Hf2Pt2AlSb (hafnium platinum aluminum antimonide) (I-42d) / DFT-HSE06 / calculated band gap: 1.4 eV
YbB6 (Pm-3m) / DFT-HSE06 (remark: 4f levels left out) / calculated band gap: 0.2 eV [measured: band gap = 0.3 eV (approximate, between B 2p valence and Yb 5d conduction states)]
RbTiSe2 (rubidium titanium selenide) (C2/c), (001) slab, d_slab = 11.0 Å / r²SCAN+rVV10 (remark: doubtful: the gap is so narrow that the bands may be crossed or inverted) / calculated band gap: 0.1 eV
intermetallic ZrPdAg(110) slab (I4mm), d_slab = 4.9 Å / mBEEF / calculated band gap: 0.0 eV
intermetallic RhPt2Al3, (110)-oriented film, slab thickness of about 8 Å / DFT-HSE06 / calculated band gap: 0.0 eV
Ba5Se4Te(100) slab (Immm), d_slab = 7.0 Å / DFT-HSE06 / calculated band gap: 1.8 eV
intermetallic Cr3Fe2Ir4 (Immm) / r²SCAN+rVV10 (remark: not the ground state) / calculated band gap: 0.0 eV
LiCu3AgZn4 (Imm2) / r²SCAN+SOC / calculated band gap: 0.0 eV
intermetallic CaBi(10-10) slab (P63/mmc), d_slab = 16.8 Å / DFT-r2SCAN / calculated band gap: 0.0 eV
Sr3Ca5Ni2S12 (strontium calcium nickel sulfide) (R32) / B1WC / calculated band gap: 1.2 eV
Ir2BiAsS2 (P21) / GW (G₀W₀@r²SCAN) / calculated band gap: 1.4 eV
BeHfSi (beryllium hafnium silicide) (P63/mmc), (11-20) slab, d_slab = 3.7 Å / LAK / calculated band gap: 0.0 eV
mercury sulfide (HgS) (P42/mnm), (001) slab, d_slab = 12.5 Å / DFT (LDA) / calculated band gap: 0.4 eV [measured: bulk HgS (P3221): band gap = 2.0 eV]
Rb2TiBr2Cl4 (I4/mmm) / DFT-HSE06 / calculated band gap: 3.1 eV
Mg6Ga2N (Fm-3m), (111) surface, 5.0 Å film / DFT-HSE06 / calculated band gap: 0.0 eV
RbHgBr3 (C2/m), (001) surface, 15.3 Å film / DFT-HSE06 / calculated band gap: 3.6 eV